DFT results

Calculations on KBa4Sb3O (space group I4/mcm) with r²SCAN+rVV10 shifted to the HSE06 gap yield a n(0) of 2.67, an optical dielectric constant of 7.14, a RI at 589 nm of 3.21, a long-wavelength birefringence of 0.077, a Δn at 589 nm of 0.155 and a photon energy at which the direct absorption coefficient reaches 1 μm⁻¹ of 2.00 eV.
Measurements on TiS2 (P-3m1) find a refractive index of 3.7 and an electronic permittivity of 13.7 (in the basal plane, infrared reflectivity). Calculations on 1T-TiS2 with r²SCAN+rVV10 shifted to the HSE06 gap yield a n(0) of 3.74, an optical dielectric constant of 14.0, a RI at 589 nm of 4.40, a long-wavelength birefringence of 0.906, a Δn at 589 nm of 1.127 and a photon energy at which the direct absorption coefficient reaches 1 μm⁻¹ of 1.16 eV.
With r²SCAN shifted to the HSE06 gap, we obtain for Ca2V2O7 (space group C2/m) a n(0) of 1.92, an optical dielectric constant of 3.69, a RI at 589 nm of 1.97, a long-wavelength birefringence of 0.087, a Δn at 589 nm of 0.091 and a ν_d of 25.
With r²SCAN+U shifted to the HSE06 gap, we obtain for RaMnF6 (space group R-3m) a n(0) of 1.63, an optical dielectric constant of 2.66, a RI at 589 nm of 1.65, a long-wavelength birefringence of 0.022, a Δn at 589 nm of 0.023 and a ν_d of 44.
With r²SCAN+rVV10 shifted to the HSE06 gap, we obtain for C20H18Br4Cl2I2N2O2 (space group P-1) a n(0) of 1.99, an optical dielectric constant of 3.97, a long-wavelength birefringence of 0.396, a Δn at 589 nm of 1.910, a photon energy at which the direct absorption coefficient reaches 1 μm⁻¹ of 1.75 eV and a computed onset–gap separation (E_onset − E_gap) of 0.02 eV.
Calculations on K2NaNpCl6 (space group P21/c) with r²SCAN+rVV10 shifted to the HSE06 gap yield a n(0) of 1.63, an optical dielectric constant of 2.67, a RI at 589 nm of 1.65, a long-wavelength birefringence of 0.016, a Δn at 589 nm of 0.019 and a ν_d of 45.
With r²SCAN shifted to the HSE06 gap, we obtain for Li2GaAlO4 (space group Pmn21) a n(0) of 1.66, an optical dielectric constant of 2.75, a RI at 589 nm of 1.68, a long-wavelength birefringence of 0.017, a Δn at 589 nm of 0.018 and a ν_d of 56.
With r²SCAN+U+rVV10 shifted to the HSE06 gap, we obtain for MgNiF6 (space group R-3m) a n(0) of 1.65, an optical dielectric constant of 2.72, a RI at 589 nm of 1.70, a long-wavelength birefringence of 0.124, a Δn at 589 nm of 0.141 and a ν_d of 17.
With r²SCAN+rVV10 shifted to the HSE06 gap, we obtain for C7H16N2O (space group P21212) a n(0) of 1.57, an optical dielectric constant of 2.46, a RI at 589 nm of 1.58, a long-wavelength birefringence of 0.037, a Δn at 589 nm of 0.038 and a ν_d of 60.
Calculations on Na2PbAt4 (space group Cmmm) with r²SCAN shifted to the HSE06 gap with spin–orbit coupling yield a n(0) of 2.47, an optical dielectric constant of 6.12, a RI at 589 nm of 3.23, a long-wavelength birefringence of 0.096, a Δn at 589 nm of 0.779 and a photon energy at which the direct absorption coefficient reaches 1 μm⁻¹ of 2.10 eV.
With r²SCAN shifted to the HSE06 gap with spin–orbit coupling, we obtain for AuAlAt4 (space group I-4) a n(0) of 2.51, an optical dielectric constant of 6.32, a RI at 589 nm of 2.79, a long-wavelength birefringence of 0.011, a Δn at 589 nm of 0.016 and a photon energy at which the direct absorption coefficient reaches 1 μm⁻¹ of 1.53 eV.
With r²SCAN+U shifted to the HSE06 gap, we obtain for Cu3NiO(PO4)2 (space group P21/c) a n(0) of 1.88, an optical dielectric constant of 3.53, a RI at 589 nm of 1.93, a long-wavelength birefringence of 0.100, a Δn at 589 nm of 0.120 and a ν_d of 21.
With r²SCAN+rVV10 shifted to the HSE06 gap, we obtain for Ag3BiTe3 (space group R-3) a n(0) of 4.36, an optical dielectric constant of 19.0, a RI at 589 nm of 4.98, a long-wavelength birefringence of 0.227, a Δn at 589 nm of 1.050 and a photon energy at which the direct absorption coefficient reaches 1 μm⁻¹ of 1.41 eV.
Calculations on LiV2O6H (space group C2/c) with r²SCAN shifted to the HSE06 gap yield a n(0) of 2.01, an optical dielectric constant of 4.06, a RI at 589 nm of 2.08, a long-wavelength birefringence of 0.120, a Δn at 589 nm of 0.124 and a ν_d of 20.
Calculations on C6H3ClN2O5 (space group P21) with r²SCAN+rVV10 shifted to the HSE06 gap yield a n(0) of 1.90, an optical dielectric constant of 3.61, a RI at 589 nm of 2.04, a long-wavelength birefringence of 0.421, a Δn at 589 nm of 0.607 and a photon energy at which the direct absorption coefficient reaches 1 μm⁻¹ of 2.69 eV.
In experiments on Ba(BrO3)2·H2O (C2/c), the refractive index is 1.65 (powder, at 589 nm, least principal value, grain immersion in white light). Calculations on Ba(BrO3)2·H2O (space group C2/c) with r²SCAN shifted to the HSE06 gap yield a n(0) of 1.75, an optical dielectric constant of 3.06, a RI at 589 nm of 1.77, a long-wavelength birefringence of 0.119, a Δn at 589 nm of 0.127 and a ν_d of 42.
With r²SCAN+rVV10 shifted to the HSE06 gap, we obtain for Nb3SeI4Cl3 (space group P3m1) a n(0) of 2.75, an optical dielectric constant of 7.54, a RI at 589 nm of 2.91, a long-wavelength birefringence of 0.483, a Δn at 589 nm of 0.164 and a photon energy at which the direct absorption coefficient reaches 1 μm⁻¹ of 1.62 eV.
Calculations on Mn2(SO4)3 (space group C2/c) with r²SCAN+U shifted to the HSE06 gap yield a n(0) of 1.84, an optical dielectric constant of 3.37, a RI at 589 nm of 1.93, a long-wavelength birefringence of 0.162, a Δn at 589 nm of 0.223 and a ν_d of 9.1.
Calculations on Ba2DyBiO6 (space group Fm-3m) with r²SCAN shifted to the HSE06 gap (remark: 4f levels left out) yield a n(0) of 2.02, an optical dielectric constant of 4.07, a RI at 589 nm of 2.07, a ν_d of 27, a photon energy at which the direct absorption coefficient reaches 1 μm⁻¹ of 4.28 eV and a computed onset–gap separation (E_onset − E_gap) of 0.51 eV.
Calculations on Li5NbO5 (space group C2/m) with r²SCAN shifted to the HSE06 gap yield a n(0) of 1.89, an optical dielectric constant of 3.57, a RI at 589 nm of 1.93, a long-wavelength birefringence of 0.044, a Δn at 589 nm of 0.047 and a ν_d of 29.
With r²SCAN+rVV10 shifted to the HSE06 gap, we obtain for La3GeS6 (space group Cmc21) a n(0) of 2.94, an optical dielectric constant of 8.65, a RI at 589 nm of 2.86, a long-wavelength birefringence of 0.336, a Δn at 589 nm of 0.447 and a photon energy at which the direct absorption coefficient reaches 1 μm⁻¹ of 0.80 eV.
With r²SCAN+rVV10 shifted to the HSE06 gap, we obtain for Ge2SiSe4 (space group P21/c) a n(0) of 2.95, an optical dielectric constant of 8.73, a RI at 589 nm of 3.38, a long-wavelength birefringence of 0.287, a Δn at 589 nm of 0.430 and a photon energy at which the direct absorption coefficient reaches 1 μm⁻¹ of 2.28 eV.
Calculations on PaHfSe4 (space group C2/m) with r²SCAN+rVV10 shifted to the HSE06 gap yield a n(0) of 2.76, an optical dielectric constant of 7.63, a RI at 589 nm of 2.42, a long-wavelength birefringence of 0.513, a Δn at 589 nm of 0.281 and a photon energy at which the direct absorption coefficient reaches 1 μm⁻¹ of 1.52 eV.
Calculations on PaICl6 (space group P-1) with r²SCAN+rVV10 shifted to the HSE06 gap yield a n(0) of 1.94, an optical dielectric constant of 3.76, a RI at 589 nm of 2.02, a long-wavelength birefringence of 0.384, a Δn at 589 nm of 0.449 and a ν_d of 14.
With r²SCAN shifted to the HSE06 gap, we obtain for AcRe2O8Br (space group C2/m) a n(0) of 1.82, an optical dielectric constant of 3.32, a RI at 589 nm of 1.87, a long-wavelength birefringence of 0.068, a Δn at 589 nm of 0.071 and a ν_d of 24.
With r²SCAN+rVV10 shifted to the HSE06 gap, we obtain for K3AuS2 (space group R-3c) a n(0) of 1.91, an optical dielectric constant of 3.66, a RI at 589 nm of 1.99, a long-wavelength birefringence of 0.311, a Δn at 589 nm of 0.366 and a ν_d of 16.
Calculations on C8H8ClN3S (space group P-1) with r²SCAN+rVV10 shifted to the HSE06 gap yield a n(0) of 1.95, an optical dielectric constant of 3.79, a RI at 589 nm of 2.07, a long-wavelength birefringence of 0.750, a Δn at 589 nm of 0.966 and a photon energy at which the direct absorption coefficient reaches 1 μm⁻¹ of 3.46 eV.
With r²SCAN+rVV10 shifted to the HSE06 gap, we obtain for C5H6AgNO3 (space group P21/c) a n(0) of 1.73, an optical dielectric constant of 2.98, a RI at 589 nm of 1.75, a long-wavelength birefringence of 0.129, a Δn at 589 nm of 0.141 and a ν_d of 42.
With r²SCAN+rVV10 shifted to the HSE06 gap, we obtain for K3NdAc2Te6 (space group C2/m) a n(0) of 2.40, an optical dielectric constant of 5.75, a RI at 589 nm of 2.65, a long-wavelength birefringence of 0.138, a Δn at 589 nm of 0.227 and a photon energy at which the direct absorption coefficient reaches 1 μm⁻¹ of 2.79 eV.
Measurements on CsH2AsO4 (I-42d) find a refractive index of 1.5632 (single crystal, at 694.3 nm, in the basal plane, 298 K). Calculations on CsH2AsO4 (space group Fdd2) with r²SCAN shifted to the HSE06 gap yield a n(0) of 1.57, an optical dielectric constant of 2.47, a RI at 589 nm of 1.59, a long-wavelength birefringence of 0.047, a Δn at 589 nm of 0.048 and a ν_d of 60.
Calculations on InO (space group I4/mmm) with r²SCAN shifted to the HSE06 gap yield a n(0) of 2.21, an optical dielectric constant of 4.88, a RI at 589 nm of 2.36, a long-wavelength birefringence of 0.331, a Δn at 589 nm of 0.487 and a photon energy at which the direct absorption coefficient reaches 1 μm⁻¹ of 1.66 eV.
Calculations on MnVO4 (space group Cm) with r²SCAN+U shifted to the HSE06 gap yield a n(0) of 2.63, an optical dielectric constant of 6.92, a RI at 589 nm of 3.07, a long-wavelength birefringence of 0.464, a Δn at 589 nm of 0.713 and a photon energy at which the direct absorption coefficient reaches 1 μm⁻¹ of 2.21 eV.